Within GFN1-xTB (tight binding), trigonal NbWMoS₆ (P3m1) (remark: doubtful: it relaxed to a cell whose proportions differ from the given one's by over 8%) is found to have a cell volume per atom of 16.8 Å3/atom.

Within vdW-DF3-opt1, TaTiPtAl3 (P63mc) is found to have an average DOS within approximately ±0.4 eV of the Fermi level of 0.708 states/eV per atom.

Within HSE06 hybrid DFT, SrPb5Te6 (C2/m) (-1.5% biaxial strain in the (001) plane) is found to have a cell volume per atom of 34.7 Å3/atom.

Within r2SCAN meta-GGA, orthorhombic Ca₂SnSe₄ (Cmmm) is found to have an optical absorption threshold at 10 per micron of 2.331 eV, a reflectivity at 589 nm of 22.59 %, a refractive index n (λ = 589 nm) of 2.769, an extinction coefficient k at 589 nm of 0.319, a refractive index n (λ = 193 nm) of 2.124 and an extinction coefficient k at 193 nm of 2.138.

Within DFT (PBEsol), hexagonal V₂Mn₃Au (P6₃/mmc) (lattice fixed to that of Nb₂Mn₃Au) is found to have a stiffness matrix element C33 of 261.1 GPa, a stiffness matrix element C44 of 60.09 GPa, a ν_VRH of 0.311, a speed of sound (longitudinal, polycrystalline) of 5.125 km s⁻¹, a speed of sound (shear waves, polycrystal) of 2.684 km s⁻¹ and a Debye characteristic temperature from elastic data of 372.9 K.

YCo2Si2 (I4/mmm) (at 5 GPa) was studied in AM05, where its cell volume per atom equals 13.7 Å3/atom.

H2TaNbO6 (R3) was studied in HSE06 hybrid DFT, where its computed direct gap Eg,dir equals 4.423 eV.

Within rev-vdW-DF2, NbTe2 (P63/mmc) is found to have an average DOS within approximately ±0.4 eV of the Fermi level of 0.660 states/eV per atom.

Within M05, trigonal RaBi₂O₆ (P3̄1m) is found to have a computed direct gap Eg,dir of 4.022 eV.

Within BLYP, Ti2Si2MoC5 (P3m1) (P3m1 order with 25% unlike pairs) is found to have an average DOS within approximately ±0.4 eV of the Fermi level of 0.326 states/eV per atom.

Within r²SCAN-L, Ca3In2O6 (I4/mmm) (at 12 GPa) is found to have a median photon energy hν for optical transitions of 7.803 eV.

Within HSE06 hybrid DFT, tetragonal Fe₃Ir (P4/mmm) is found to have a net spin moment of 2.46 μB per atom.

Within r²SCAN+D3(BJ), C6H4ClAs3 (P-1) (remark: doubtful) is found to have an electron effective mass m* of 0.78 m₀.

MnIrO4 (P2/m) (-1% biaxial strain in the (100) plane) was studied in HSE06 hybrid DFT (remark: doubtful), where its highest spin magnetic moment among all atomic sites equals 3.139 μ_B.

beta-SnSe (Cmcm) (+3% biaxial strain in the (001) plane, other dimensions held) was studied in M06-SX, where its computed direct gap Eg,dir equals 1.105 eV. Experimentally, unstrained SnSe (orthorhombic, Pnma) has a smallest direct gap of 1.2 eV (300 K).

trigonal PbHgS₂ (P3m1) was studied in PET-OMat-S (machine-learned potential), where its frequency of the lowest Γ-point optical mode (negative values denote imaginary frequencies) equals 29.25 1/cm.

Within optB88-vdW, orthorhombic Pb₂CdSnSe₄ (Cmmm) (remark: doubtful: it includes the strain energy of another functional's geometry) is found to have a ΔHf of -0.58 eV/atom.

rhombohedral TaRu₃O₈ (R3̄) was studied in DFT (PBEsol), where its cell volume per atom equals 9.7 Å3/atom.

Within DFT (PBEsol), monoclinic Ag₂SiSe₃ (Cc) (lattice fixed to that of Ag₂SiS₃) is found to have a computed electronic band gap of 1.35 eV.

trigonal PtNiCu₂Al₆ (P3m1) was studied in PET-OMat-S (machine-learned potential), where its Hill shear modulus equals 69.64 GPa, its Young's modulus E in the Hill approximation equals 174.9 GPa, its stiffness matrix element C11 equals 206.1 GPa, its stiffness matrix element C12 equals 79.05 GPa, its stiffness matrix element C13 equals 60.00 GPa and its stiffness matrix element C33 equals 268.1 GPa.

Within PET-OMat-S (machine-learned potential), MoNi5Al4 (P4/mmm) (+1.5% biaxial strain in the (001) plane) is found to have a strain energy of 1.878 meV/atom and a direction-averaged in-plane stress σip (positive for tension) of 1.645 GPa.

Within r2SCAN meta-GGA, orthorhombic NiSi (Pmmn) (applied [001]–[010] shear of +2.25%) is found to have a reflectivity at 589 nm of 52.09 %, a refractive index n (λ = 589 nm) of 3.325, an extinction coefficient k at 589 nm of 3.009, a refractive index n (λ = 193 nm) of 1.908 and an extinction coefficient k at 193 nm of 2.663. In experiments on NiSi (Pnma), the refractive index is 5.343 (at 12398 nm, polycrystalline film).

Within RPA@r²SCAN, trigonal La₂InGaC₂O₂ (P3m1) (remark: doubtful: it includes the strain energy of another functional's geometry) is found to have a ΔHf of -1.22 eV/atom.

trigonal In₂AlP₂As (P3m1) (+0.8% (0001) biaxial strain) was studied in HSE06 hybrid DFT, where its computed electronic band gap equals 1.38 eV.

tetragonal Ir₈Si (I4/mmm) (lattice fixed to that of Ni₈Si) was studied in DFT (PBEsol), where its stiffness matrix element C33 equals 1629 GPa, its stiffness matrix element C44 equals 606.5 GPa, its ν_VRH equals 0.346, its speed of sound (longitudinal, polycrystalline) equals 8.043 km s⁻¹, its speed of sound (shear waves, polycrystal) equals 3.904 km s⁻¹ and its Debye characteristic temperature from elastic data equals 599.3 K.

Hf3BN2 (Immm) was studied in vdW-DF-cx, where its average DOS within approximately ±0.2 eV of the Fermi level equals 0.234 states/eV per atom.

Within r2SCAN meta-GGA, Na2TlPTe4 (I-42m) is found to have a computed direct gap Eg,dir of 0.855 eV.

Within r2SCAN meta-GGA, beta-Li3TaO4 (C2/c) is found to have a cell volume per atom of 9.3 Å3/atom. Experiment gives it a volume of 9.43 Å³/atom (293 K, diffraction).

Within SevenNet-l3i5 (machine-learned potential), Cr2AsTe6 (P-31m) (remark: doubtful: it relaxed to a cell whose proportions differ from the given one's by over 8%) is found to have a bulk modulus K of 19 GPa.

monoclinic SnSi₂O₆ (C2) was studied in DFT (PBEsol) (remark: without LO-TO splitting), where its highest optical phonon frequency at Γ equals 1059 1/cm.

orthorhombic In₄SiS₃ (Pmmm) was studied in PET-OMAD-S (machine-learned potential), where its cell volume per atom equals 21.4 Å3/atom.

orthorhombic CaBrCl (Cmmm) was studied in DFT-LDA, where its electron effective mass m* equals 0.66 m₀.